With PET-OMAD-S (machine-learned potential), we obtain for rhombohedral perovskite BiAlO3 (P = 2.5 GPa, starting from P1) a volume per atom of 11 A^3/atom. Calculations on lutetium oxide (Lu2O3) in P-3m1 with PET-OMat-S (machine-learned potential) yield a volume per atom of 13 A^3/atom. Experimentally, Lu2O3 (I213) has a volume of 13.94 Å³/atom (diffraction). With PBE, we obtain for magnesium zinc sulfide (Mg3ZnS4) in Pm-3m (pressurized to 6 GPa) a volume per atom of 17 A^3/atom. Calculations on Ba2InSbO6 in P4/mmm with PBE+D3(BJ) yield a volume per atom of 15 A^3/atom. With PBEsol, we obtain for intermetallic NaMgBi in P4/nmm a volume per atom of 28 A^3/atom. With PBE, we obtain for alpha-Ta2C in P-3m1 (-1% biaxial strain in the (0001) plane) a volume per atom of 14 A^3/atom. When unstrained Ta2C (P-3m1) is measured, the volume is 13.77 Å³/atom (293 K, diffraction). With PBEsol, we obtain for PtCd3Se3Te in P4/mmm a volume per atom of 22 A^3/atom. Calculations on intermetallic AuCuSn8 in C222 with PBEsol yield a volume per atom of 24 A^3/atom. Calculations on Sn3C2Ge in P3m1 with MACE-MPA-0 (machine-learned potential) yield a volume per atom of 20 A^3/atom. Calculations on intermetallic Na2InPb in F-43m with SevenNet-l3i5 (machine-learned potential) yield a volume per atom of 28 A^3/atom. Calculations on Mo2SSe3 in P2/m with PBE+D3(BJ) yield a volume per atom of 19 A^3/atom. With PBE, we obtain for hafnium germanide (Hf2Ge) in I4/mcm (under biaxial strain of -1% in the (001) plane) a volume per atom of 19 A^3/atom.